First-principles data

| Crystal | Space group | System | expt. | Functional | Remark | Result |
|---|---|---|---|---|---|---|
| ordered Sc0.5In0.5N | Pmm2 | (001)-plane biaxial strain: +1.5% | - | DFT-PBE | doubtful | hole effective mass (harmonic mean over directions) 0.582 m_e |
| MgZnGe2O6 | R3 | - | - | DFT (LDA) | - | hole effective mass (harmonic mean over directions) 2.101 m_e; VRH shear modulus G 88.43 GPa; Hill-averaged Young's modulus 230.8 GPa; stiffness matrix element C11 382.6 GPa; stiffness matrix element C12 160.5 GPa |
| HfTi3O8 | C2/m | -1.6% uniaxial strain along [001] | - | DFT-PBE | - | hole effective mass (harmonic mean over directions) 3.041 m_e; E(ε) − E(0) 1.329 meV/atom; uniaxial tensile stress (negative in compression) -2.298 GPa |
| NaCaBO3 | C2/c | - | - | DFT-PBEsol | doubtful | hole effective mass (harmonic mean over directions) 2.078 m_e |
| GaAl2PAs2 | P3m1 | uniaxially strained by +1.5% along [0001], zero transverse strain | - | DFT (r2SCAN) | - | hole effective mass (harmonic mean over directions) 0.218 m_e; E(ε) − E(0) 2.453 meV/atom; uniaxial tensile stress (negative in compression) 2.363 GPa |
| GaAlN2O8 | C2 | - | - | DFT-PBE | doubtful | hole effective mass (harmonic mean over directions) 4.088 m_e |
| arsenopyrite (FeAsS) | - | -4.5% biaxial strain in (100), no Poisson relaxation | - | DFT (LDA) | doubtful | hole effective mass (harmonic mean over directions) 1.071 m_e; E(ε) − E(0) 94.61 meV/atom; average in-plane normal stress (+ tensile, − compressive) -27.27 GPa |
| Pb8S6SeTe | R-3m | -0.5% uniaxial deformation along [0001] | - | SCAN | doubtful | hole effective mass (harmonic mean over directions) 0.138 m_e |
| Mg2ZrO4 | Imma | +1% uniaxial deformation along [010] | - | DFT-PBE | doubtful | hole effective mass (harmonic mean over directions) 1.686 m_e |
| AlBN2 | P-4m2 | (110)-plane biaxial strain: -1% | - | RPBE+D3 | - | hole effective mass (harmonic mean over directions) 0.723 m_e |
| SnGeHf2O6 | - | sheet, strained +0.5% along both in-plane axes | - | DFT (r2SCAN) | - | hole effective mass (harmonic mean over directions) 1.423 m_e; E(ε) − E(0) 0.466 meV/atom; average in-plane stress σ2D (+ tensile, − compressive) 0.796 N/m |
| zinc blende GaN | F-43m | (110)-plane biaxial strain: +3% | unstrained GaN (zincblende, wurtzite): hole mass 0.6 m_e (300 K) | DFT-PBEsol | - | hole effective mass (harmonic mean over directions) 0.312 m_e; E(ε) − E(0) 24.69 meV/atom; average in-plane normal stress (+ tensile, − compressive) 11.29 GPa |
| AlInGa2O6 | P-3m1 | +1% biaxial strain in (0001), no Poisson relaxation | - | GLLB-SC | doubtful | hole effective mass (harmonic mean over directions) 2.332 m_e |
| Sn3S4Se2 | - | sheet, strained +0.5% along both in-plane axes | - | DFT-PBEsol | - | hole effective mass (harmonic mean over directions) 0.464 m_e |
| 4H-GaSe | - | -0.5% uniaxial deformation along [11-20] | GaSe (P63mc): hole mass 2.16 m_e (film, 1 layer, in the basal plane, room-temperature ARPES) | rev-vdW-DF2 | - | hole effective mass (harmonic mean over directions) 0.197 m_e; E(ε) − E(0) 0.181 meV/atom; uniaxial tensile stress (negative in compression) -0.417 GPa |
| ScPb2SbO6 | Imm2 | (100)-plane biaxial strain: -2.4% | - | DFT (LDA) | - | hole effective mass (harmonic mean over directions) 0.571 m_e; E(ε) − E(0) 12.57 meV/atom; average in-plane normal stress (+ tensile, − compressive) -6.656 GPa |